Calculated properties

Within PBE, RbMnSn₄ (space group Pnma) is found to have a unit cell dimension a of 8.889 Å, a lattice parameter b of 4.508 Å and a cell parameter along the c axis of 19.61 Å. beta-trisilicon tetranitride (+3.6% uniaxial deformation along [11̄00]) was studied in CHGNet 0.3.0 (machine-learned potential), where its E_strain equals 10.39 meV/atom and its σ (uniaxial, tension positive) equals 8.734 GPa. Within PBEsol, L12 PdNi₃ is found to have a magnetization M of 0.60 Bohr magnetons per atom. As measured, Ni0.75Pd0.25 (alloy, Fm-3m) has a saturation moment per atom of 0.59 μB. Within PBE, Zn₂HfO₄ (space group Fd3̄m) is found to have a formation enthalpy of -2.11 eV per atom. Ta2Mo (space group Fmmm) was studied in PET-OMAD-S (machine-learned potential), where its bulk modulus B_0 equals 198 GPa. cubic Rb₃Bi (+0.75% uniaxial deformation along [111]) was studied in r²SCAN, where its calculated band gap E_g equals 0.53 eV. Sn₃Si₇ (space group R3m) was studied in PET-OMAD-S (machine-learned potential), where its formation enthalpy equals 0.12 eV per atom. Lu₂TaNbO₈ (space group P2) was studied in PBE, where its unit cell dimension a equals 5.099 Å, its lattice parameter b equals 5.488 Å, its cell parameter along the c axis equals 5.280 Å, its mass per unit volume equals 8.496 g/cm3, its average nearest-neighbor distance ⟨d_NN⟩ equals 1.979 Å and its lattice angle β of the conventional cell equals 95.94 degrees. Janus SnSSe (space group P3m1) was studied in PET-MAD-S 1.6+D3(BJ) (machine-learned potential), where its V/N equals 24.4 Å3/atom. CuInBr4 (space group P2/m) was studied in PBE+D3(BJ) (remark: without LO-TO splitting), where its ω_max(Γ) equals 200 cm-1. Within PBE, TiSi₂TaC₄ (space group P3m1) (+1.5% uniaxial deformation along [0001]) is found to have an electronic DOS in a window of about ±0.2 eV centered on the Fermi energy of 0.283 states/eV per atom, an E_strain of 2.437 meV/atom and a σ (uniaxial, tension positive) of 4.489 GPa. MgZnO₂ (space group P3m1) (P3m1 configuration, 17% heteroatomic pairs) was studied in HSE06@PBE, where its calculated band gap E_g equals 3.23 eV. Measurements on Mg0.5Zn0.5O (alloy) find a band gap of 4.5 eV (film, metastable solid solution).